Simulation summary

According to PET-OMAD-S (machine-learned potential), TiAgSi2 (P4/nmm) has a V/N of 14.8 A^3/atom.
According to DFT-PBEsol, the magnesium zinc oxide MgZnO2 (Pmc2_1) (ε_[100] = +0.8%, uniaxial) (remark: doubtful) has a hole effective mass (harmonic mean over directions) of 0.933 m₀.
At the DFT-PBEsol level, RuCoNi2 intermetallic (R-3m) shows a magnetic moment of 0.62 μB per atom.
At the DFT-PBEsol level, the vanadium manganese arsenide VMnAs (P4/nmm) ((100) biaxial strain, ε = +0.75%) (remark: doubtful: the cells may differ in a second way, such as a distortion that only some of them made, so their differences needn't come from the stated change) shows a magnetic moment of 0.69 μB per atom.
At the PET-OMAD-S (machine-learned potential) level, WMo3N4 (P-6m2) shows an E_form of -0.59 eV/atom.
At the GLLB-SC level, the magnesium cadmium mercury selenide MgCd2HgSe4 (Pmm2) shows a calculated Eg^dir of 1.301 eV.
At the DFT-PBE level, the magnesium cadmium zinc oxide Mg2CdZnO4 (Pm) shows an E_form of -1.92 eV/atom.
As measured, PbBr2 (Pnma) has a band gap of 4.1 eV (8 K, two-photon excitation spectroscopy). At the DFT-HSE06 level, orthorhombic PbBr2 shows a calculated Eg^dir of 4.194 eV.
According to PBE+U, the sodium beryllium vanadium oxide NaBe4VO7 (P6_3mc) has an a-axis length of 5.384 angstrom and a c lattice constant of 8.780 angstrom.
At the rSCAN level, the scandium gallium oxide ScGa3O6 (Cm) shows a me* of 0.32 m₀.
When unstrained VO2 (monoclinic) is measured, the band gap is 0.7 eV (semiconducting phase below 67 C). According to DFT-PBEsol, rutile VO2 (ε_[100] = +3%, uniaxial) has a calculated energy band gap of 0.00 eV.
At the SCAN level, a sheet of TiSSe (+2.4% uniaxial strain in its plane, at right angles to a shortest lattice vector) shows a work function φ of 5.51 eV.
According to PET-MAD-S 1.6 (machine-learned potential), the copper zinc hafnium selenide Cu2ZnHfSe4 (I-42m) has a modulus of rigidity (Hill average) of 14.89 GPa, an E_VRH of 41.55 GPa, a stiffness matrix element C11 of 77.66 GPa, a stiffness matrix element C12 of 67.15 GPa, a stiffness matrix element C13 of 57.27 GPa and a stiffness matrix element C33 of 78.14 GPa.
At the DFT-HSE06 level, the gallium aluminum arsenide Ga2AlAs3 (P3m1) shows a calculated Eg^dir of 1.682 eV.
According to DFT-r2SCAN, B1 C3 Ti6 (Amm2) (keeping the Mo6BC3 lattice) has a DOS within ~0.2 eV of EF of 0.725 states/eV per atom.
At the revTPSS level, Lu4Bi3P (Pm-3m) (remark: doubtful) shows a modulus of rigidity (Hill average) of 43.15 GPa, an E_VRH of 106.7 GPa, a stiffness matrix element C11 of 169.7 GPa, a stiffness matrix element C12 of 16.04 GPa, a stiffness matrix element C44 of 28.73 GPa and a Poisson's ratio (Voigt–Reuss–Hill average) of 0.236.